Simulation summary

ZrVS₂Se₂ (P3̄m1, no. 164) | LDA | magnetic moment 0.15 μB/atom
Fe₅Pt₄Co (P4/mmm, no. 123) | HSE06 | magnetic moment 2.02 μB/atom
alpha-oxygen, +2% axial strain along [010] at fixed cross-section | HSE06+D3 (remark: doubtful: a reported test of magnetic order or of stability may not show what is said of it) | magnetic moment 1.00 μB/atom
VFeNi4 (Cmmm), on the lattice of VFePd4 | MGGAC | magnetic moment 0.42 μB/atom
UPb (I4₁/amd, no. 141) | PBEsol+SOC | magnetic moment 1.27 μB/atom
GdSc₂ZnN (P4/mmm, no. 123) | PBEsol | magnetic moment 1.49 μB/atom
PtNO₂F₆ (Cmmm, no. 65), uniaxially strained by -1.6% along [010] | r2SCAN+D3(BJ) | magnetic moment 0.10 μB/atom
Ti₂WPt₃ (P3m1, no. 156), under 12 GPa pressure | r2SCAN-L | magnetic moment 0.16 μB/atom
Nb₂RuIrO₈ (Imm2, no. 44), (001) in-plane biaxial strain of +1% | PBEsol | magnetic moment 0.08 μB/atom
Lu₃MnFeSb₃O₁₄ (R3̄m, no. 166), keeping the La₃MnFeSb₃O₁₄ lattice | r2SCAN | magnetic moment 0.41 μB/atom
BaScCoO₆ (P312, no. 149), keeping the BaScIrO₆ lattice | r2SCAN | magnetic moment 0.44 μB/atom
CrGaBr2F (P4/mmm), spins ferromagnetic | LDA | magnetic moment 0.80 μB/atom
Li₇Mn₅O₁₂ (P2/m, no. 10) | OFR2 | magnetic moment 0.50 μB/atom
HfTaTi₂O₈ (C2/m, no. 12) | MS-B86bl | magnetic moment 0.08 μB/atom
Sc₂MnCuGa₄ (Amm2, no. 38) | r2SCAN | magnetic moment 0.36 μB/atom
KNp₂Te₆ (Immm, no. 71) | vdW-DF2 (remark: doubtful: the k-mesh, or the interpolation on it, may be too coarse) | magnetic moment 0.70 μB/atom
Mn2Ge4SeTe5 (C2/m) | PBEsol (remark: not the ground state) | magnetic moment 0.81 μB/atom
CrSiO₃ (Pmma, no. 51), up-up-down spin configuration | optB86b-vdW+U | magnetic moment 0.27 μB/atom
CrRh₃ (Pm3̄m, no. 221), (001) in-plane biaxial strain of -1% | LDA | magnetic moment 0.26 μB/atom
Cu4CoSi2S7 (C2) | TASK (remark: not the ground state) | magnetic moment 0.21 μB/atom
WV₂S₂Se₄ (P3m1, no. 156), under +4.5% shear between [112̄0] and [11̄00] | N12 | magnetic moment 0.14 μB/atom
Ni₁₂In₂AlGa (I4/mmm, no. 139), (001) in-plane biaxial strain of -0.8% | PBEsol | magnetic moment 0.17 μB/atom
FeWO₄Cl (Pmmn, no. 59), AFM ↑↓↑↓ | r2SCAN+rVV10 | magnetic moment 0.00 μB/atom
VMn₃Se₆ (R3̄, no. 148), (0001) in-plane biaxial strain of +0.8% | r2SCAN | magnetic moment 1.40 μB/atom
NaAgRuCl₆ (P312, no. 149) | CAM-B3LYP | magnetic moment 0.22 μB/atom
W₂V₂STe₇ (P3m1, no. 156) | rev-vdW-DF2 | magnetic moment 0.14 μB/atom
BaCr2O5 (Pmmn), +4.5% uniaxial strain along [001], other dimensions held | PBEsol | magnetic moment 0.00 μB/atom
gadolinium dicarbide (GdC₂) (C2/c, no. 15) | PBEsol | magnetic moment 2.29 μB/atom
UPtP2 (P4/nmm) | PBEsol | magnetic moment 0.16 μB/atom
MnCu₄S₅ (I4̄, no. 82) | HSE06 | magnetic moment 0.10 μB/atom
Fe3Si (Fm-3m) | LDA (VWN) | magnetic moment 1.19 μB/atom; vs measured: saturation moment per atom 1.2 μB (saturation magnetization)
Ti₃NbRu₃Co (P4mm, no. 99) | LDA | magnetic moment 0.00 μB/atom